Experimentally, CdSiP2 (I-42d) has a formation enthalpy of -108.8 kJ/mol. According to r2SCAN+D3, cadmium silicon phosphide (I-42d, no. 122) has a ΔHf of -0.29 eV/atom.

According to RPBE, orthorhombic chrome carbide has a site-resolved spin magnetic moment of Cr of 0.00 Bohr magnetons and a site-resolved spin magnetic moment of C of 0.00 Bohr magnetons.

As measured, Ge (Fd-3m) has a C44 of 67 GPa (single crystal, 293 K, ultrasonic). According to B3LYP, germanium has a single-crystal elastic constant C33 of 114 GPa, a single-crystal elastic constant C44 of 63.4 GPa and a single-crystal elastic constant C66 of 63.4 GPa.

When Cu3PS4 (Pmn21) is measured, the volume is 17.52 Å³/atom (diffraction). According to PBE, enargite-type copper thiophosphate has a cell volume per atom of 17.6 Å3/atom.

Experimentally, BaGa4Se7 (Pc) has a band gap of 2.64 eV. According to r2SCANh, BGSe (Pc, no. 7) (structure relaxed with r2SCAN+rVV10) has a theoretical Eg (direct) of 2.70 eV.

At the rev-vdW-DF2 level, GaNb₄S₈ (F-43m, no. 216) shows a magnetic moment of 0.00 Bohr magnetons per atom.

When PbSO4 (Pnma) is measured, a = 8.48 Å (synchrotron powder XRD, on the paper's own axes). According to vdW-DF3-opt2, anglesite (lead(II) sulfate) (Pnma, no. 62) has a unit-cell edge length a of 8.446 Å, a unit-cell edge length b of 5.408 Å and a lattice parameter c of 6.968 Å.

Experimentally, Mn3O4 (I41/amd) has a formation enthalpy of -1387 kJ/mol (298 K). According to HSE06, trimanganese tetraoxide (I4₁/amd, no. 141) has a ΔHf of -1.97 eV/atom.

At the PBE level, YCd₄O(BO₃)₃ (Cm, no. 8) shows a ΔHf of -2.02 eV/atom.

When NdB6 (Pm-3m) is measured, the C11 is 469 GPa (single crystal, 200 K, ultrasonic) and the C12 is 73 GPa (single crystal, 200 K, ultrasonic). According to HSE06+D3, neodymium hexaboride (Pm-3m, no. 221) has a polycrystalline shear modulus G of 123 GPa, a Young's modulus of a randomly oriented polycrystal of 303 GPa, an isotropic Poisson's ratio of 0.235, a single-crystal elastic constant C11 of 514 GPa, a single-crystal elastic constant C12 of 29.1 GPa and a single-crystal elastic constant C13 of 29.1 GPa.

In experiments on Tl3AsSe3 (R3m), the C11 is 33.9 GPa (acoustic velocity). According to revPBE+D3, thallium arsenic selenide (R3m, no. 160) has a polycrystalline shear modulus G of 9.54 GPa, a Young's modulus of a randomly oriented polycrystal of 25.2 GPa, an isotropic Poisson's ratio of 0.322, a single-crystal elastic constant C11 of 37.0 GPa, a single-crystal elastic constant C12 of 13.9 GPa and a single-crystal elastic constant C13 of 18.9 GPa.

At the r2SCAN level, orthorhombic La4310 (Cmce, no. 64) shows a ΔHf of -2.69 eV/atom.